NiCoFeMn in Pmm2, orthorhombic (+1.6% biaxial strain in (001), no Poisson relaxation) was studied in DFT-PBEsol (remark: doubtful), where its E_strain equals 9.990 meV per atom.

YN in P-6m2 was studied in DFT-PBEsol, where its atomic volume equals 14.4 A^3/atom. Measurements on YN (Fm-3m) find a volume of 14.50 Å³/atom (diffraction).

Within HSE06@PBE, SnGe2SeTe2 in P3m1, trigonal (shear strain of +5.4% between the [0001] and [1-100] directions) is found to have a calculated band-gap energy of 0.35 eV.

Within r2SCAN+D3(BJ), AuCuSnBi in Pmm2 is found to have a near-Fermi-level density of states (DOS, window half-width ≈ 0.2 eV) of 0.393 states/eV per atom.

Within DFT-PBEsol, CrTi2VC4 in C2/m (-1.6% biaxial strain in the (100) plane) is found to have an atomic volume of 8.9 A^3/atom.

K3TaNb2O9 in P4/mmm was studied in DFT-PBEsol, where its conduction-band effective mass equals 0.39 m₀.

Within DFT-PBEsol, cinnabar mercury(II) telluride (remark: doubtful) is found to have a conduction-band effective mass of 0.29 m₀. Experiment gives HgTe (phase not stated) an electron mass of 0.03 m_e (weighted average over directions).

Within DFT-r2SCAN, CuAu-ordered AlGaAs2 in P-4m2 (+0.5% uniaxial strain along [100]) is found to have a calculated band-gap energy of 1.42 eV.